Computed values

compound; symmetry; system; theory; remark; result; observed
TaWS2Se2; P-6m2, no. 187; indium on the tantalum site, 1 in every 4 substituted; PBE; -; density of states within about 0.4 eV of the Fermi level 0.264 states/eV per atom; -
CdNi3O4; -; 2D form; PBE; -; calculated band gap 0.00 eV; -
HfZrNbN3; I4mm, no. 107; -; r2SCAN; -; "lattice constant a 3.183 Å; lattice constant c 13.63 Å; density 9.729 g/cm³; mean distance to the nearest neighbour 2.208 Å; mean distance from Nb to its 6 nearest neighbours 2.277 Å"; -
W3TeSe5; -; 2D form; PBEsol; doubtful: the cell and its end members may not have kept one structure; energy of mixing from WTe2 and WSe2 as such sheets 7.313 meV/atom; -
LaGeSn; I-4m2, no. 119; (100) surface plane, d_slab = 8.7 Å; PBE; -; work function 3.07 eV; -
TiFe; Pm-3m, no. 221; -; PBEsol; -; lattice constant a 2.920 Å; a = 2.978 Å (B2 (CsCl type), composition approximately 50 at.% Fe)
Sn2Ge3SiN8; Pm, no. 6; neutral nitrogen vacancy (site 7 of 8), periodic cell with 28 atoms; PBE; doubtful; calculated widest gap near the Fermi level 0.722 eV; -
W4SeS7; Cm, no. 8; phosphorus on the sulfur site (site 5 of 7), with 14.3% phosphorus; PBE+D3(BJ); -; "calculated widest gap near the Fermi level 0.391 eV; calculated gap between filled and empty levels 0.000 eV"; -
wurtzite ZnO; P63mc; -; MACE-MPA-0+D3(BJ) (machine-learned potential); -; volume 12.2 Å³/atom; volume = 11.90 Å³/atom (293 K, diffraction)
BiSeBr; Pnma, no. 62; -; r2SCAN; -; formation energy -0.69 eV/atom; -
C40 CrSi2; P6_222, no. 180; (0001) surface plane, d_slab = 10.5 Å; AM05; doubtful; work function 4.20 eV; CrSi2 (P6222): work function = 3.78 eV
AlGa3O6; Cm, no. 8; neutral gallium vacancy (site 3 of 3), 30-atom host supercell, chemical potentials taken from the elemental phases; SevenNet-0 (machine-learned potential); -; formation energy 9.14 eV; -
PbSnSe2; P4/nmm; (100) surface, 8.7 Å film; PBEsol; -; ionization potential 4.51 eV; -
SiSn; Imm2, no. 44; (100) surface plane, d_slab = 8.4 Å, hydrogen termination; r2SCAN; -; electron affinity 3.35 eV; -
Sb2S3; Pnma, no. 62; 2D form, 2-layer slab; HSE06@PBE; -; calculated smallest direct gap 1.917 eV; bulk Sb2S3 (Pnma): smallest direct gap = 1.72 eV (single crystal, direct, optical absorption)
NiSi; Pmmn; -; vdW-DF2; doubtful: it relaxed to a cell whose proportions differ from the given one's by over 8%; "density of states within about 0.2 eV of the Fermi level 0.333 states/eV per atom; mean Fermi velocity 5.578 10⁵ m/s"; -